## Ga2STe2 in Imm2
HSEsol+SOC results
computed electronic band gap: 2.10 eV

## Ge2Si in I41/amd, (101) surface, 11.6 Å film, hydrogen-capped
HSE06@PBE results
computed electronic band gap: 1.62 eV

## Ti2PtSe6 in P-31m
r²SCAN results
computed electronic band gap: 0.25 eV

## Pb2PdCl6 in P21/c, (001) surface, 16.1 Å film
HSE results
computed electronic band gap: 2.94 eV

## In3Pt5 in Pbam
HSE results
computed electronic band gap: 0.00 eV

## PbO2, (010)-oriented film, about 15 Å thick, with Se for the outermost O
HSE results
computed electronic band gap: 0.00 eV

## Sn7Ni4Sr4Si in Cm
r²SCAN results
computed electronic band gap: 0.00 eV

## Cu2ScMg in Fm-3m
HSEsol results
computed electronic band gap: 0.00 eV

## Cu2La, (110)-oriented film, about 13 Å thick
BEEF-vdW results
computed electronic band gap: 0.00 eV

## WTaC2, (11-20)-oriented film, about 7 Å thick, with Nb for the outermost Ta
GGA-PBEsol results
computed electronic band gap: 0.00 eV

## BiGa4In in P6/mmm
r²SCAN results
computed electronic band gap: 0.00 eV

## In2Po5 in C2/m, 2D sheet, 1 layer
HSE12 results
computed electronic band gap: 1.70 eV

## LiPtLa2Mg4 in Pm
HSE results
computed electronic band gap: 0.00 eV

## TlHg2CsTe2Se2 in C2
CAM-B3LYP results
computed electronic band gap: 4.41 eV

## InGaAl4P2Sb4 in Cm
HSE results
computed electronic band gap: 1.37 eV

## Al3Ga2Zr, (001)-oriented film, about 12 Å thick (on the ordered crystal's own axes), with In for the outermost Al
HISS results
computed electronic band gap: 0.00 eV

## Rb2SbF5 (001) surface in Cmcm, 10.2 Å film
HISS+SOC results
computed electronic band gap: 6.07 eV

## AgIr2Mg6 (11-20) surface in P-3m1, 4.5 Å film
HSE results
computed electronic band gap: 0.00 eV

## Bi2GeO5 in Cmc2_1
SCAN results
computed electronic band gap: 2.78 eV
expt.: Bi2GeO5 (orthorhombic, Cmc21): optical gap = 3.35 eV (powder, nanostructure, from absorption edge near 370 nm, nanosheet microflowers, UV-vis diffuse reflectance)

## GaAgPd2 (110) surface in P4/mmm, 4.1 Å film
HSE12s results
computed electronic band gap: 0.00 eV

## SiSn (001) surface in I2_13, 7.1 Å film, hydrogen-capped
HSE results
computed electronic band gap: 0.66 eV

## Ni5Cr (110) surface in P4/mmm, 3.5 Å film
GGA-PBEsol results
computed electronic band gap: 0.00 eV

## Ag2CdSnTeS2Se in Cm
M06-2X results
computed electronic band gap: 3.29 eV

## MoSTe in Pmmn, 2D sheet, 2 layers
HSE06+D3 results
computed electronic band gap: 1.54 eV

## Co2FeB, (010)-oriented film, about 10 Å thick, with Mn for the outermost Co
HSEsol results
computed electronic band gap: 0.00 eV

## PtIrCa2N2 in Pmmm
r²SCAN results
computed electronic band gap: 0.00 eV

## CoNiCu2 in R3m
HISS results
computed electronic band gap: 0.00 eV

## PtFeHf4 (101) surface in P4/mcc, 4.2 Å film
HSE results
computed electronic band gap: 0.00 eV

## HfZrCoSi2 in I-4m2, (100) surface, 5.7 Å film
HSE results
computed electronic band gap: 0.00 eV

## MoO2, (110)-oriented film, about 10 Å thick
HSE results
computed electronic band gap: 0.00 eV

## 1T-ZrSe2 in P-3m1
rev-vdW-DF2 results
computed electronic band gap: 0.20 eV
expt.: band gap = 1.18 eV

## WGeSi in Fmm2
HSEsol results
computed electronic band gap: 0.00 eV